Computed values

corundum-type In2O3, (0001) surface plane, 9.8 Å thin film by PBE0@PBE → ionization potential (IP) 8.01 eV [experiment: In2O3 (Ia-3): ionisation energy = 8.15 eV]
3R-MoS2, atomically thin sheet, 3 monolayers by DFT-r2SCAN (remark: doubtful) → ionization potential (IP) 5.49 eV [experiment: MoS2 (2H monolayer, P63/mmc): ionisation energy = 6.02 eV (monolayer, UPS)]